| Crystal | Symmetry | Case | Method | Remark | Result | experiment |
|---|---|---|---|---|---|---|
| AlCuTi | P3m1 | - | EAM (force field) | - | volume 15.7 Å³ per atom | - |
| NZr | P6₃/mmc | +2.25% (101̄0) biaxial strain, out-of-plane dimension fixed | DFT (PBE) | - | density of states within about 0.2 eV of the Fermi level 0.302 states/eV per atom; energy relative to the unstrained cell 21.45 meV/atom; mean in-plane stress, positive in tension 12.12 GPa | - |
| IrRhAl2 | P4/mmm | +1% biaxial strain in the (001) plane | PET-OMat-S (machine-learned potential) | - | volume 13.7 Å³ per atom | - |
| CoCu | P3m1 | -0.75% equibiaxial strain in (0001) | optB88-vdW | - | volume 11.2 Å³ per atom | - |
| InGa4P5 | Imm2 | - | GFN1-xTB (tight binding) | - | volume 23.0 Å³ per atom | - |
| fluorite-type PtSn₂ | - | - | MS2 | - | volume 22.0 Å³ per atom | volume = 22.19 Å³/atom (diffraction) |
| LaY5Ta2O14 | C2/m | - | DFT (PBEsol) | - | volume 13.1 Å³ per atom | - |
| B1 SeSr | - | - | DFT (r2SCAN) | - | mean electron mass 0.39 electron masses | - |
| ZnGaPS | R3m | -1.5% biaxial strain in the (0001) plane | WC | - | volume 19.5 Å³ per atom | - |
| Sc2In | P63/mmc | - | DFT (PBEsol) | - | lattice constant a 4.992 Å; lattice constant c 6.201 Å; density 5.081 g/cm³; mean distance to the nearest neighbour 2.955 Å; shortest distance from Sc to its first shell of neighbours 2.882 Å; longest distance from Sc to its first shell of neighbours 3.272 Å | a = 5.05, c = 6.3 Å (powder) |
| AlGa₂P₃ | P3m1 | - | MACE-MPA-0 (machine-learned potential) | - | shear modulus (Hill average) 41.79 GPa; Young's modulus (Hill average) 107.7 GPa; elastic constant C11 149.6 GPa; elastic constant C12 58.91 GPa; elastic constant C13 47.72 GPa; elastic constant C33 156.2 GPa | - |
| Ge₃O₈Ti | C2/m | - | LAK | doubtful: it includes the strain energy of another functional's geometry | energy of formation -2.23 eV per atom | - |
| LiSbSeTe | - | free-standing 2D crystal | DFT (PBEsol) | - | energy of formation -0.47 eV per atom | - |
| CoSe | P63/mmc | - | PET-OMat-S (machine-learned potential) | - | lowest optical phonon at the zone centre (negative if imaginary) 84.64 cm⁻¹ | - |
| ordered Zr₀.₅Hf₀.₅Si₂ | C2/m | - | LAK | doubtful: it includes the strain energy of another functional's geometry | energy of formation -0.49 eV per atom | - |
| Rb2CaSnIBr5 | Pmmm | - | PBE+D3(BJ) | - | theoretical band gap 1.05 eV | - |